Calculated properties

With HSE06, we obtain for BaAg2GaGe (I4mm) a bulk modulus of 54 GPa.

Calculations on LaNiAs (P63/mmc) with HSE06 yield a formation energy of -1.25 eV per atom.

With PBEsol, we obtain for HfPdAgAl (F-43m) (20 GPa) a volume of 15.0 Å³ per atom.

With LDA, we obtain for Cu5SbTe2 (I4/mmm) (constrained to the Ni5SbTe2 lattice) a calculated band gap of 0.00 eV.

With PET-MAD-S 1.6 (machine-learned potential), we obtain for CaPdLiZn (R3m) a formation energy of -0.47 eV per atom.

With r²SCAN, we obtain for GaAlN2 (P4/nmm) (at 8 GPa) a lattice constant a of 2.894 Å, a lattice constant c of 8.205 Å, a density of 6.030 g/cm³, a mean distance to the nearest neighbour of 2.007 Å, a shortest distance from N to its first shell of neighbours of 1.977 Å and a longest distance from N to its first shell of neighbours of 2.131 Å.

In experiments on SnO2 (Pbcn), the band gap is 3.74 eV (film, optical transmission). Calculations on alpha-PbO2-type tin dioxide (Pbcn) with HSE06 yield a calculated band gap of 3.22 eV.

Calculations on Ti5NbC3 (P31m) with r²SCAN yield a lowest optical phonon at the zone centre (negative if imaginary) of 197.7 cm⁻¹.

Calculations on Cs2Rb2BeAsP (R3m) (+2.25% (0001) biaxial strain) with PBEsol (remark: without LO-TO splitting) yield a highest zone-center phonon of 809 cm⁻¹.

With HSEsol, we obtain for Sc2N (R-3m) a volume of 15.5 Å³ per atom.

When Cd0.2Hg0.8Te (alloy, F-43m) is measured, the Young's modulus is 48.1 GPa (single crystal, (111) face, Bridgman-grown). Calculations on ordered Cd0.2Hg0.8Te (Imm2) with Stillinger-Weber (force field) yield a shear modulus (Hill average) of 15.43 GPa, a Young's modulus (Hill average) of 41.28 GPa, a Poisson's ratio (Hill average) of 0.338, a longitudinal speed of sound in a polycrystal of 2.870 km/s, a transverse speed of sound in a polycrystal of 1.421 km/s and an elastic Debye temperature of 147.0 K.

Calculations on YMg5 (P6/mmm) with PBEsol yield a resistivity times mean free path, ρλ (along c) of 11.75 10⁻¹⁶ Ω m².